Simulation summary

Task: estimate the DFT-r2SCAN result for tetragonal Sr2NiWO6.
Answer: maximum local spin moment 1.687 μB
When Sr2NiWO6 (I4/m) is measured, the ordered moment is 1.9 μB (tetragonal B-site ordered double perovskite, for Ni, 1.5 K, neutron powder diffraction).

Task: estimate the BLYP result for cubic perovskite SrFeO3 (Pm-3m).
Answer: maximum local spin moment 2.894 μB
Experimentally, it has an ordered moment of 2.7 μB (cubic perovskite, for Fe, spiral order, near-stoichiometric oxygen).

Task: estimate the DFT-PBEsol result for the neutral point defect V_As (site 4 of 5) in monoclinic ordered Ga0.125Al0.875P0.375As0.625 (Pm, monoclinic) (32 atoms per supercell).
Answer: maximum local spin moment 0.086 μB

Task: estimate the DFT-r2SCAN result for trigonal CsMnBiCl6 (cesium manganese bismuth chloride) (P312, trigonal).
Answer: maximum local spin moment 4.511 μB